crystal & symmetry & experiment & method & cell volume per atom [Å3/atom] \\
\hline
triclinic CuV$_{2}$O$_{6}$ & P$\bar{1}$, No. 2 & - & r²SCAN+U & 12.3 \\
Rb2EuCuCl6 & I4/mmm & - & r²SCAN+rVV10 & 27.6 \\
tetragonal CuGaS$_{2}$ & P$\bar{4}$2c, No. 112 & CuGaS2 (I-42d): volume = 18.75 Å³/atom (diffraction) & r²SCAN & 18.6 \\
triclinic KGaGe$_{2}$Se$_{6}$ & P1, No. 1 & - & r²SCAN & 28.1 \\
monoclinic SrSc$_{2}$ThO$_{6}$ & P2$_{1}$/m, No. 11 & - & r²SCAN & 13.2 \\
orthorhombic GdCr$_{2}$B$_{6}$ & Immm, No. 71 & - & r²SCAN & 9.2 \\
monoclinic PtAu$_{2}$Cl$_{4}$ & C2/m, No. 12 & - & r²SCAN+rVV10 & 23.4 \\
orthorhombic Cs$_{2}$PdBi$_{2}$ & Cmcm, No. 63 & - & r²SCAN & 41.8 \\